Formula, Space group, Functional, Remark, Calculated bandgap energy [eV], measured
GdIn₁₇As₆Se₃₆, #1, r2SCAN+rVV10, -, 1.09, -
BaPbO₂, #15, G0W0 with spin-orbit coupling, -, 2.97, -
MgBeSi2N4, Pc, an optimally tuned hybrid, -, 7.23, -
GaAl₅O₉, #9, HSE06, -, 7.16, -
MgNi₂O₃, #225, HSE06, -, 4.28, -
Lu₂CrO₆, #19, HSE06, -, 2.10, -
NaRuO₃, #148, HSE06, -, 2.28, -
BaSrTiGeO₆, #216, r2SCAN, -, 3.10, -
Cu₂ClF₃, #36, HSE06+D3, -, 3.62, -
NdNb₃O₉, #33, HSE06, 4f levels left out, 3.64, -
Mg3SbN, Pm-3m, HSE06, -, 1.44, "Mg3SbN (Pm-3m): smallest direct gap 1.3 eV (film, 295 K, optical absorption onset)"
AlSi₂As, #122, r2SCAN, -, 0.69, -